Calculated properties

We ran MACE-MPA-0 (machine-learned potential) on Pb2HgSSe2 (Cmc21) and found that its incompressibility is 21 GPa.
When NbRbCs2OF5 (I4mm) is calculated with SevenNet-0 (machine-learned potential), the formation enthalpy is -2.77 eV per atom.
We ran DFT-PBEsol on CrPbF4 (C2/m) and found that its transverse wave speed cT in a polycrystalline solid is 1.833 km s⁻¹ and its Debye temperature derived from elastic moduli is 244.8 K.
When CBr4N2S3 (Pna21) (under an applied pressure of 1 GPa) is calculated with HISS, the CBM effective mass is 4.28 m_0.
We ran DFT-r2SCAN on RuRhAl4 (Cmmm) and found that its mean density of states in a window of roughly ±0.2 eV centred on EF is 0.503 states/eV per atom.
We ran DFT-PBEsol on BaCa3Zn2N2As2 (Pm) and found that its hole conductivity effective mass (directional harmonic mean) is 0.208 m_0 and its 50th-percentile optical transition energy is 3.495 eV.
We ran DFT-PBEsol on HgPb3Se2Te2 (R-3m) and found that its V/N is 29.2 A^3/atom.
We ran DFT-r2SCAN on Pd2Co2GeSi (P4mm) (remark: doubtful; without LO-TO splitting) and found that its highest optical phonon frequency at Γ is 420 cm^-1.
When NbSTe (Cm) (under an applied pressure of 6 GPa) is calculated with optB86b-vdW (remark: doubtful: the average over energy may be far from the value at the Fermi level itself, and can even change the other way), the mean density of states in a window of roughly ±0.4 eV centred on EF is 0.693 states/eV per atom.
Measurements on WS2 (single-layer 2H, P63/mmc) find a hole mass of 0.45 m_e (monolayer, doped, 85 K, ARPES). When 3R-WS2 (R3m) (+1.5% shear strain between [1-100] and [11-20]) is calculated with r2SCAN+D3(BJ), the hole conductivity effective mass (directional harmonic mean) is 0.640 m_0, the E_strained − E_unstrained is 1.255 meV/atom and the stress in shear is 1.486 GPa.
When Al3GaSc3N7 (R3m) is calculated with PET-MAD-S 1.6 (machine-learned potential), the formation enthalpy is -1.56 eV per atom.
When PbPd5As (P4/mmm) is calculated with PET-MAD-S 1.6 (machine-learned potential), the formation enthalpy is -0.39 eV per atom.
We ran DFT (LDA) on Al2TlZr (P4/mmm) and found that its elastic constant C33 is 147.6 GPa, its elastic constant C44 is 43.13 GPa and its VRH Poisson's ratio is 0.354.
When CuAg9 (P4/m) (under biaxial strain of +1.5% in the (100) plane) is calculated with EAM (force field), the V/N is 16.8 A^3/atom.
When Cu3Ni12Co (P4/mmm) is calculated with DFT (LDA), the mean density of states in a window of roughly ±0.4 eV centred on EF is 1.495 states/eV per atom, the spin polarization near the Fermi level is -47.40 % and the maximum atom-resolved spin moment is 1.657 μ_B.
When Ta3NbFe4Co4Ga4 (P-43m) (at 4 GPa) is calculated with DFT-PBEsol, the mean density of states in a window of roughly ±0.4 eV centred on EF is 0.614 states/eV per atom, the spin polarization near the Fermi level is 49.61 % and the maximum atom-resolved spin moment is 0.562 μ_B.